Calculated properties

compound & space group & case & functional & remark & result & expt. \\
\hline
ZnNi$_{2}$PdSb$_{4}$ & P2/m & - & DFT-PBE & - & density of states within about 0.2 eV of the Fermi level 0.402 states/eV per atom & - \\
In$_{4}$PO$_{4}$I & C2/m & under uniaxial strain of +3% in the [100] direction & DFT (LDA) & doubtful: the average over energy may be far from the value at the Fermi level itself, and can even change the other way & density of states within about 0.2 eV of the Fermi level 0.370 states/eV per atom & - \\
ReMoS$_{4}$ & Cm & +1% (100) biaxial strain & optB88-vdW & - & density of states within about 0.2 eV of the Fermi level 0.478 states/eV per atom & - \\
Ru$_{2}$CaSrO$_{6}$ & I$\bar{4}$2m & - & DFT-r2SCAN & - & density of states within about 0.2 eV of the Fermi level 0.275 states/eV per atom; spin polarisation near the Fermi level -95.63 %; largest spin moment on one atom 1.429 μB & - \\
BaHf3O6 & P4/mmm & on the lattice of BaTi3O6 & DFT-PBEsol & - & density of states within about 0.2 eV of the Fermi level 0.463 states/eV per atom & - \\
Sn$_{2}$Si$_{3}$CGe$_{4}$ & R3m & at 6 gigapascals & rev-vdW-DF2 & - & density of states within about 0.2 eV of the Fermi level 0.160 states/eV per atom & - \\
PbSi$_{3}$C$_{2}$Ge$_{2}$ & Cm & - & DFT-PBE & - & density of states within about 0.2 eV of the Fermi level 0.247 states/eV per atom & - \\
CrAu4 & I4/m & -0.5% uniaxial strain along [100] & DFT-PBE & - & density of states within about 0.2 eV of the Fermi level 0.494 states/eV per atom; spin polarisation near the Fermi level 27.99 %; largest spin moment on one atom 3.561 μB; energy relative to the unstrained cell 0.108 meV/atom; uniaxial stress, positive in tension -0.338 GPa & unstrained CrAu4 (Au4X structure, I4/m): ordered moment = 3.2 μB (for Cr, literature magnetic measurement) \\
tin carbide (SnC) & R$\bar{3}$m & - & DFT (LDA) & - & density of states within about 0.2 eV of the Fermi level 0.133 states/eV per atom & - \\
WMoSb2I2 & P-6m2 & - & rev-vdW-DF2 & - & density of states within about 0.2 eV of the Fermi level 0.965 states/eV per atom & - \\
Ru$_{4}$Nb$_{2}$TaTi & Amm2 & - & DFT-PBEsol & - & density of states within about 0.2 eV of the Fermi level 0.932 states/eV per atom & - \\
L10 ZnNi & P4/mmm & under uniaxial strain of -0.5% in the [110] direction & DFT-PBE & - & density of states within about 0.2 eV of the Fermi level 0.315 states/eV per atom; energy relative to the unstrained cell 0.111 meV/atom; uniaxial stress, positive in tension -0.495 GPa & - \\
lanthanum vanadite (LaVO$_{3}$) & Pm$\bar{3}$m & - & AM05 & - & density of states within about 0.2 eV of the Fermi level 0.542 states/eV per atom & - \\
Mn$_{2}$AsP$_{2}$ & P6$_{3}$/mmc & +0.75% (11$\bar{2}$0) biaxial strain & rev-vdW-DF2 & - & density of states within about 0.2 eV of the Fermi level 0.736 states/eV per atom; energy relative to the unstrained cell 1.113 meV/atom; mean in-plane stress, positive in tension 1.847 GPa & - \\
Mo$_{3}$W & R$\bar{3}$m & - & DFT-r2SCAN & - & density of states within about 0.2 eV of the Fermi level 0.519 states/eV per atom; mean Fermi velocity 7.979 10⁵ m/s & - \\
Ti$_{2}$CN & R$\bar{3}$m & - & DFT-r2SCAN & - & density of states within about 0.2 eV of the Fermi level 0.304 states/eV per atom; mean Fermi velocity 6.463 10⁵ m/s & - \\
Al & Fm-3m & - & DFT-r2SCAN & - & density of states within about 0.2 eV of the Fermi level 0.364 states/eV per atom; mean Fermi velocity 15.46 10⁵ m/s & - \\
AuIn2Sn2 & Aea2 & +4.5% biaxial strain in the (001) plane, other dimensions held & DFT-PBEsol & doubtful & density of states within about 0.2 eV of the Fermi level 0.492 states/eV per atom; energy relative to the unstrained cell 32.00 meV/atom & - \\
NiPtIr$_{2}$Si$_{4}$ & Pm & under uniaxial strain of +4.5% in the [001] direction & DFT-PBE & - & density of states within about 0.2 eV of the Fermi level 0.287 states/eV per atom; energy relative to the unstrained cell 16.28 meV/atom; uniaxial stress, positive in tension 7.985 GPa & - \\
TiLuSeO$_{6}$ & P312 & at 12 gigapascals & DFT-r2SCAN & doubtful: the average over energy may be far from the value at the Fermi level itself, and can even change the other way & density of states within about 0.2 eV of the Fermi level 0.455 states/eV per atom & - \\
body-centered cubic titanium & - & - & DFT-PBE & - & density of states within about 0.2 eV of the Fermi level 2.319 states/eV per atom; mean Fermi velocity 2.970 10⁵ m/s & - \\
Ni$_{3}$RuGeSi$_{3}$ & Pm & - & DFT-PBEsol & - & density of states within about 0.2 eV of the Fermi level 0.230 states/eV per atom & - \\
L12 FeNi$_{3}$ & - & - & vdW-DF-C09 & - & density of states within about 0.2 eV of the Fermi level 0.745 states/eV per atom; mean Fermi velocity 2.965 10⁵ m/s; spin polarisation near the Fermi level -57.63 %; shear modulus (Hill average) 100.3 GPa; Young's modulus (Hill average) 261.5 GPa; elastic constant C11 302.0 GPa & C11 = 246 GPa (298 K) \\
Ba2GeMoO6 & P4/mmm & - & DFT-PBEsol & - & density of states within about 0.2 eV of the Fermi level 0.395 states/eV per atom; largest spin moment on one atom 0.000 μB & - \\
MoHfN$_{2}$ & P$\bar{6}$m2 & - & rev-vdW-DF2 & - & density of states within about 0.2 eV of the Fermi level 0.428 states/eV per atom; mean Fermi velocity 4.695 10⁵ m/s & - \\
PtIrW$_{2}$ & Pmm2 & -2.25% (100) biaxial strain & MS2 & - & density of states within about 0.2 eV of the Fermi level 0.506 states/eV per atom; mean Fermi velocity 4.939 10⁵ m/s & - \\
Ag5CuSn2 & Pmm2 & +1% uniaxial strain along [010], other dimensions held & PW91 & - & density of states within about 0.2 eV of the Fermi level 0.287 states/eV per atom & - \\
GaBSb$_{2}$ & R3m & keeping the InBSb$_{2}$ lattice & SCAN & doubtful & density of states within about 0.2 eV of the Fermi level 0.068 states/eV per atom & - \\
AgNS$_{2}$ & Imm2 & at 8 gigapascals & r2SCAN+D3(BJ) & - & density of states within about 0.2 eV of the Fermi level 0.425 states/eV per atom; mean Fermi velocity 4.791 10⁵ m/s & - \\
Sn$_{9}$C & Cm & - & DFT-PBE & - & density of states within about 0.2 eV of the Fermi level 0.161 states/eV per atom & - \\
IrSrCa$_{2}$O$_{6}$ & Fm$\bar{3}$m & keeping the Ba$_{2}$SrIrO$_{6}$ lattice & DFT-PBEsol & - & density of states within about 0.2 eV of the Fermi level 0.504 states/eV per atom; spin polarisation near the Fermi level 10.92 %; largest spin moment on one atom 1.067 μB & - \\
Sn$_{4}$Ag & P$\bar{6}$m2 & - & DFT-PBEsol & doubtful & density of states within about 0.2 eV of the Fermi level 0.398 states/eV per atom & - \\